Simulation summary

With r²SCAN, we obtain for CdCN2 in R-3m a cell volume per atom of 13.2 Å³/atom. In the lab, it shows a volume of 13.10 Å³/atom (diffraction).

With HSEsol, we obtain for Si4As7N in R3 a cell volume per atom of 16.3 Å³/atom.